In2AlP2As (P3m1) by r2SCAN+D4 -> volume per atom 25 A^3/atom
RbCl (Pm-3m), -2.4% biaxial strain in the (110) plane by RPBE -> volume per atom 35 A^3/atom; vs experiment: unstrained RbCl (Fm-3m): volume 35.60 Å³/atom (diffraction)